* B1 LaTe: LAK polycrystalline shear modulus G 20.6 GPa, isotropic modulus of elasticity E 54.5 GPa, orientation-averaged Poisson's ratio 0.326, elastic stiffness constant C11 127 GPa, elastic stiffness constant C12 14.8 GPa, elastic stiffness constant C13 14.8 GPa
* cubic nickel chromium oxide (NiCr2O4) (Fd-3m, No. 227): B3LYP calculated electronic band gap 3.41 eV; vs experiment: optical gap = 1.8 eV (spinel, ceramic, 298 K, UV-Vis absorption)
* Na2ZnGe2S6 (Cc): revPBE+D3 formation energy from the elements -0.77 eV per atom
* body-centered cubic Ta: vdW-DF3-opt2 polycrystalline shear modulus G 64.3 GPa, isotropic modulus of elasticity E 175 GPa, orientation-averaged Poisson's ratio 0.358, elastic stiffness constant C11 278 GPa, elastic stiffness constant C12 169 GPa, elastic stiffness constant C13 169 GPa; vs experiment: shear modulus = 69.2 GPa (bcc, polycrystal, 298 K), Young's modulus = 186 GPa (bulk), Poisson's ratio = 0.342 (fiber), C11 = 260.9 GPa (single crystal, 298 K), C12 = 157 GPa (cubic, single crystal, 298 K, adiabatic)
* trigonal intermetallic CaMg2Bi2 (P-3m1, No. 164): r²SCAN cohesive energy (E_c) 2.72 eV per atom
* tetragonal BiOI (P4/nmm), on the r2SCAN+rVV10 structure: mTASK calculated electronic band gap 2.76 eV; vs experiment: band gap = 1.89 eV (matlockite (PbFCl type), single crystal, indirect)
* CsCl-type RhHf: revPBE atomic volume 17.8 Å³ per atom; vs experiment: volume = 16.80 Å³/atom (diffraction)
* alpha-Mn3O4: BLYP elastic stiffness constant C33 105 GPa, elastic stiffness constant C44 45.8 GPa, elastic stiffness constant C66 29.3 GPa